Calculated properties

Formula & Symmetry & System & Functional & Remark & Result & measured \\
\hline
PbSb2O6-type calcium metaantimonate & - & - & LDA & - & mean atomic volume 13.2 Å³ per atom & volume = 13.27 Å³/atom (294 K, diffraction) \\
CuLi$_{2}$Sn$_{2}$(101) slab & I4$_{1}$/amd, #141 & 8.6 Å thick layer & r²SCAN & - & E$_{vac}$ − E$_{F}$ 3.70 eV & - \\
In$_{2}$LaPd$_{3}$ & P6$_{3}$/mmc, #194 & neutral lanthanum self-interstitial, 36 atoms per supercell, pure elements as reference & rev-vdW-DF2 & doubtful: it includes the strain energy of another functional's geometry & ΔE$_{f}$ 1.88 eV & - \\
ordered Mg$_{0.5}$Zn$_{0.5}$S(110) slab & I-42d, #122 & 3.9 Å thick layer & HISS & - & theoretical direct band gap 4.660 eV & - \\
Sc$_{2}$SnZn$_{2}$ & P4/mbm, #127 & - & r²SCAN & doubtful & near-Fermi-level density of states (DOS, window half-width ≈ 0.2 eV) 0.425 states/eV per atom & - \\
S$_{4}$TeZr & C2/m, #12 & freestanding sheet, N = 5 layers & MS-B86bl & - & hole effective mass (harmonic mean over directions) 0.255 m_0 & - \\
Cu$_{3}$GaGe$_{4}$La$_{2}$ & P-4m2, #115 & - & r²SCAN & - & near-Fermi-level density of states (DOS, window half-width ≈ 0.4 eV) 0.250 states/eV per atom & - \\
AgPdSc$_{2}$(110) slab & Fm-3m, #225 & 7.0 Å thick layer & r²SCAN & - & mean nearest-neighbour distance 2.801 angstrom; distance between the top and bottom atomic planes of the slab 4.728 angstrom; shortest interatomic distance 2.665 angstrom & - \\
MnS2 & Pm & neutral S interstitial, 24-atom cell, Mn-rich & OFR2 & doubtful: it includes the strain energy of another functional's geometry & ΔE$_{f}$ 2.64 eV & - \\
dinickel boride (Ni$_{2}$B) & Fm-3m, #225 & (110) surface plane, 8.5 Å thick layer & vdW-DF2 & - & E$_{vac}$ − E$_{F}$ 4.98 eV & - \\
kotulskite (palladium monotelluride) & - & palladium-site ruthenium, 1 of 16 replaced & AM05 & - & near-Fermi-level density of states (DOS, window half-width ≈ 0.4 eV) 0.571 states/eV per atom & - \\
Ba$_{8}$Pd$_{2}$Pt$_{3}$ & C2/m, #12 & neutral palladium-site vacancy, 26 atoms/cell & PBEsol & - & near-Fermi-level density of states (DOS, window half-width ≈ 0.4 eV) 0.559 states/eV per atom & - \\
HfTe & P4/nmm, #129 & hafnium-site bismuth, 1 of 16 replaced & r²SCAN+D3(BJ) & - & substitutional energy 2.08 eV & - \\
Ag$_{2}$Au$_{3}$ & I4/mmm, #139 & - & r²SCAN+SOC & - & near-Fermi-level density of states (DOS, window half-width ≈ 0.4 eV) 0.242 states/eV per atom & - \\
BaMg2P2O8 & R-3 & - & PBEsol & - & elastic stiffness c13 37.16 GPa; elastic stiffness c33 69.41 GPa; elastic stiffness c44 46.53 GPa; VRH Poisson's ratio 0.212 & - \\
MgSSe$_{5}$Zn$_{5}$ & Cm, #8 & neutral selenium-site vacancy (site 1 of 5), 36 atoms/cell & HISS & - & theoretical largest energy gap near the Fermi level 2.895 eV; theoretical energy separation between the highest filled and lowest empty states 2.895 eV & - \\
Mo$_{5}$Pt$_{2}$Ti & P-4m2, #115 & neutral hydrogen interstitial defect, 32 atoms per supercell, pure elements as reference & PBEsol & - & ΔE$_{f}$ -0.06 eV & - \\
SrSnO3 & C2221 & neutral O interstitial, 40-atom cell & DD-PBE0 & - & theoretical largest energy gap near the Fermi level 4.409 eV; theoretical energy separation between the highest filled and lowest empty states 4.409 eV & SrSnO3 (Pnma): optical gap = 3.88 eV (298 K, direct allowed, undoped sample, UV-visible absorption) \\
stannite-type Cu2HgSnTe4 & - & P-on-Te substitution, 1 in 16 & SG4 & doubtful: it includes the strain energy of another functional's geometry & substitutional energy 0.43 eV & - \\
Ti3ZnN & Cmcm & Cu substituting for Zn, 25% Cu & LDA & - & near-Fermi-level density of states (DOS, window half-width ≈ 0.4 eV) 0.755 states/eV per atom & - \\
H$_{6}$PdRb$_{2}$ & Fm-3m, #225 & - & PBEsol+DMFT & - & maximum long-time d-shell magnetic moment in the paramagnetic phase 0.000 Bohr magnetons; maximum equal-time d-shell moment 0.836 Bohr magnetons & - \\
Zn6S5Se & C2 & (100) surface, 5.7 Å film & HSE06 & - & VBM depth below vacuum 6.52 eV & - \\
Ba$_{2}$MoO$_{4}$ & I4/mmm, #139 & neutral oxygen-site vacancy (next to 2 Mo), 35 atoms/cell & BLYP & - & near-Fermi-level density of states (DOS, window half-width ≈ 0.4 eV) 0.490 states/eV per atom & - \\
Co$_{2}$Si$_{2}$W(100) slab & I4/mmm, #139 & 3.5 Å thick layer & PBEsol+SOC & doubtful: it includes the strain energy of another functional's geometry & γ$_{surf}$ 2.52 J/m² & - \\
CrB-type NbB & Cmcm & Pt substituting for Nb, 1 in 14 & OFR2 & doubtful: it includes the strain energy of another functional's geometry & substitutional energy 2.37 eV & - \\
ScBiO3 & P21/c & - & r²SCAN & - & theoretical bandgap 3.17 eV & - \\
Cl$_{6}$HgIr & C2, #5 & freestanding sheet, 1-layer & vdW-DF-cx & - & E$_{vac}$ − E$_{F}$ 6.70 eV & - \\
ordered Ta$_{0.25}$Nb$_{0.75}$N & Imm2, #44 & niobium-site bismuth (site 1 of 2), dopant: Bi, 16.7% & r²SCAN & - & near-Fermi-level density of states (DOS, window half-width ≈ 0.4 eV) 0.175 states/eV per atom & - \\
C$_{3}$GaNSi$_{3}$ & Pm, #6 & - & HSE06 & - & elastic Debye temperature θ$_{D}$ 989.7 K & - \\
CsVN2 & Fd-3m & neutral V vacancy, 32-atom cell & r²SCAN & - & average outward displacement of the defect's nearest neighbors 0.202 angstrom; maximum atomic displacement in the host lattice 0.352 angstrom & - \\
Al$_{2}$As$_{3}$In$_{2}$N & Amm2, #38 & neutral indium-site vacancy (next to 2 As and 2 N), 32 atoms/cell & r²SCAN & - & near-Fermi-level density of states (DOS, window half-width ≈ 0.4 eV) 0.323 states/eV per atom & - \\
Ti$_{4}$Zn & I4/mmm, #139 & titanium-site niobium (next to 12 Ti), 1 of 20 replaced & r²SCAN & - & substitutional energy 0.10 eV & - \\